We ran DFT (r2SCAN) on α-CdUO₄ and found that its hole effective mass (harmonic mean over directions) is 1.461 mₑ. When In3ScO6 (R-3) (+5.4% shear strain between [11-20] and [0001]) is calculated with DFT (r2SCAN) (remark: doubtful), the hole effective mass (harmonic mean over directions) is 2.239 mₑ. When tetragonal Ba₃Lu₂Se₆ (barium lutetium selenide) (I4/mmm) is calculated with DFT (r2SCAN), the hole effective mass (harmonic mean over directions) is 0.564 mₑ. We ran DFT (PBEsol) on Zn3Hg2S4Se (I-4m2) and found that its hole effective mass (harmonic mean over directions) is 0.151 mₑ. We ran DFT (PBEsol) on cubic LiVPtCd intermetallic (F-43m) (remark: doubtful: the gap is so narrow that the bands may be inverted) and found that its hole effective mass (harmonic mean over directions) is 0.218 mₑ. We ran rev-vdW-DF2 on orthorhombic InGaO₃ (indium gallium oxide) (Cmc2₁) (under biaxial strain of +1% in the (010) plane) and found that its hole effective mass (harmonic mean over directions) is 1.540 mₑ, its E_strained − E_unstrained is 1.773 meV/atom and its mean in-plane stress (negative in compression) is 2.315 GPa. We ran DFT (LDA) on AlGaTe2 (Cm) (-1.5% biaxial strain in the (001) plane) and found that its hole effective mass (harmonic mean over directions) is 0.295 mₑ. We ran WC on monoclinic K₃BBi₂ (C2/c) and found that its hole effective mass (harmonic mean over directions) is 0.565 mₑ. When cubic LiRb₂AsF₆ (Fm-3m) is calculated with hybrid DFT (HSE06) (remark: doubtful), the hole effective mass (harmonic mean over directions) is 2.566 mₑ. When rhombohedral LaSn₂TaO₆ (lanthanum tin tantalum oxide) (R-3) is calculated with DFT (PBEsol), the hole effective mass (harmonic mean over directions) is 0.666 mₑ. When Ga4Al3InAs6Sb2 (Cm) (+2.4% uniaxial strain along [100]) is calculated with DFT (r2SCAN), the hole effective mass (harmonic mean over directions) is 0.157 mₑ, the E_strained − E_unstrained is 4.511 meV/atom and the σ (uniaxial, tension positive) is 2.452 GPa. When hollandite TiO2 (I4/m) is calculated with DFT (PBEsol) (remark: doubtful), the hole effective mass (harmonic mean over directions) is 1.867 mₑ. Experimentally, TiO2 (anatase, I41/amd) has a hole mass of 0.8 m_e. When orthorhombic Ge₄S₃Te (Amm2) is calculated with SCAN (remark: doubtful: the gap is so narrow that the bands may be inverted), the hole effective mass (harmonic mean over directions) is 0.240 mₑ. When C3H9ClSi (P21/m) (+3% biaxial strain in the (100) plane) is calculated with r2SCAN+D3(BJ) (remark: doubtful), the hole effective mass (harmonic mean over directions) is 2.332 mₑ. When trigonal CrRbTeO₆ (P312) (under 5 GPa pressure) is calculated with LAK, the hole effective mass (harmonic mean over directions) is 2.697 mₑ and the largest local spin magnetic moment μ_spin is 1.215 μ_B. We ran mBJ on FrAg2CuSe2 (C2/m) and found that its hole effective mass (harmonic mean over directions) is 0.886 mₑ. When trigonal NaLiZnO₂ (sodium lithium zinc oxide) (P3m1) (-1.2% uniaxial deformation along [0001]) is calculated with DFT (PBEsol), the hole effective mass (harmonic mean over directions) is 0.981 mₑ, the E_strained − E_unstrained is 0.612 meV/atom and the σ (uniaxial, tension positive) is -1.282 GPa. We ran DFT (PBEsol) on tetragonal SnLa₂N₂Se₂ (I4/mmm) (remark: doubtful) and found that its hole effective mass (harmonic mean over directions) is 0.194 mₑ. We ran TASK on orthorhombic InAlGa₄Y₂N₈ (Amm2) and found that its hole effective mass (harmonic mean over directions) is 2.175 mₑ. When monoclinic YLi₂AsO₄ (P2/m) is calculated with SCAN+rVV10, the hole effective mass (harmonic mean over directions) is 0.695 mₑ. We ran r2SCAN+D4 on monoclinic CuAsO₄ (C2/m) and found that its hole effective mass (harmonic mean over directions) is 3.860 mₑ. When hexagonal WSe₂ (tungsten selenide) (P-6m2) (under 2 GPa pressure) is calculated with rev-vdW-DF2 (remark: doubtful), the hole effective mass (harmonic mean over directions) is 1.137 mₑ. Experimentally, WSe2 (monolayer, P63/mmc) has a hole mass of 0.45 m_e (monolayer, temperature dependence of Shubnikov-de Haas oscillation amplitude). We ran DFT (r2SCAN) on Cd3Be5S4Se4 (P3m1) (at 8 GPa) and found that its hole effective mass (harmonic mean over directions) is 0.430 mₑ. When orthorhombic Rb₄O₈ICl₃ (Imm2) is calculated with DFT (r2SCAN), the hole effective mass (harmonic mean over directions) is 1.757 mₑ. When rhombohedral ScAsO₃ (R3m) is calculated with DFT (PBEsol), the hole effective mass (harmonic mean over directions) is 1.807 mₑ, the GH is 30.77 GPa, the E_VRH is 82.88 GPa, the C11 is 180.8 GPa and the C12 is 105.5 GPa. We ran mTASK on monoclinic Ag₅S₂Cl (C2/m) and found that its hole effective mass (harmonic mean over directions) is 0.927 mₑ. We ran TASK on O (C2/m) (at 3 GPa) (remark: doubtful) and found that its hole effective mass (harmonic mean over directions) is 1.567 mₑ. We ran PBEsol+SOC on Ruddlesden-Popper ZrBa₂O₄ (I4/mmm) (under +4.5% shear between [001] and [100]) (remark: doubtful) and found that its hole effective mass (harmonic mean over directions) is 1.565 mₑ. When RbBaTeF (P4/nmm) is calculated with DFT (PBEsol), the hole effective mass (harmonic mean over directions) is 1.070 mₑ. We ran DFT (LDA) on triclinic C₆Al₂Cl₁₀N₂S₄ (P-1) (under 1.5 GPa pressure) and found that its hole effective mass (harmonic mean over directions) is 2.726 mₑ. We ran DFT (r2SCAN) on monoclinic BaPd₂S₄ (barium palladium sulfide) (P2₁/m) (+1.6% biaxial strain parallel to (001), zero out-of-plane strain) and found that its hole effective mass (harmonic mean over directions) is 1.532 mₑ, its E_strained − E_unstrained is 4.334 meV/atom and its mean in-plane stress (negative in compression) is 2.007 GPa. When Al5As3Se3 (Pmm2) (at 0.5 GPa) is calculated with DFT (PBEsol), the hole effective mass (harmonic mean over directions) is 0.830 mₑ.